DFT results

* LaPtZn (space group Pnma, #62): r²SCAN shear modulus 19 GPa, Young's modulus (Y) 53 GPa
* NaMn2AsSe (space group I4mm, #107): r²SCAN maximum altermagnetic splitting ΔE_max 0.71 eV, mean altermagnetic spin-splitting energy ⟨ΔE⟩ 0.320 eV, E(lowest non-altermagnetic order) − E(lowest altermagnetic order) 4.2 meV per magnetic atom
* CeBC3 (space group Cmmm, #65): GGA-PBE mean atomic volume 10.6 Å^3/atom
* NaBeSb (space group P63/mmc, #194): GGA-PBE volumetric mass density 3.63 g/cm^3, energy above the convex hull of competing phases 43 meV/atom, atomization energy per atom 2.68 eV/atom [expt.: density 3.71 g/cm³ (Ni2In type, directly measured density)]
* Li2SrEuF6 (space group Fm-3m, #225): r²SCAN ΔEf -3.73 eV/atom
* KBaMn2O5 (space group Immm, #71): r²SCAN ΔEf -2.17 eV/atom
* SrHg2 (space group P6/mmm): r²SCAN mean atomic volume 28.6 Å^3/atom [expt.: volume 27.13 Å³/atom (diffraction)]
* K2AgF4 (potassium tetrafluoroargentate(II)) (space group P21/c, #14): r2SCAN+rVV10 volumetric mass density 3.69 g/cm^3, energy above the convex hull of competing phases -6 meV/atom, atomization energy per atom 3.55 eV/atom
* Mn2(OH)3Br (space group R-3m, #166): GGA-PBE ΔEf -1.09 eV/atom
* Li2Fe11Pd3N4 (space group Pmmm): r²SCAN volumetric mass density 7.42 g/cm^3, energy above the convex hull of competing phases 42 meV/atom, atomization energy per atom 4.48 eV/atom, DOS(EF) 0.50 per eV per atom
* Gd2ScB6 (space group P6/mmm): GGA-PBE ΔEf -0.59 eV/atom
* BiCdS2Cl (space group Pnma, #62): r2SCAN+D3 ΔEf -0.84 eV/atom